{"compound": "ordered W₀.₅Mo₀.₅Se₂", "space_group": "No. 12", "method": "rSCAN", "computed minimum direct band gap [eV]": 1.430, "measured": "W0.5Mo0.5Se2 (alloy, P63/mmc): smallest direct gap 1.56 eV (optical absorption at room temperature)"}
{"compound": "iron trigallide (FeGa₃)", "space_group": "No. 136", "method": "SCAN", "computed minimum direct band gap [eV]": 0.915}